DFT results

formula; space group; system; method; result; experimental value
Fe2LuO4; R-3m, No. 166; -; optB88-vdW; spin moment of Fe 3.34 μB; -
InCdCsTe3; C2/c, No. 15; -; BEEF-vdW; volume 44 Å³/atom; volume = 39.58 Å³/atom (293 K, diffraction)
Th3P4-type La3Te4; -; -; r²SCAN; volume 33 Å³/atom; volume = 31.79 Å³/atom (diffraction)
YAG (YAG); Ia-3d, No. 230; at the r²SCAN equilibrium geometry; mBJ; computed least direct gap 6.20 eV; band gap = 6.5 eV (garnet, 298 K)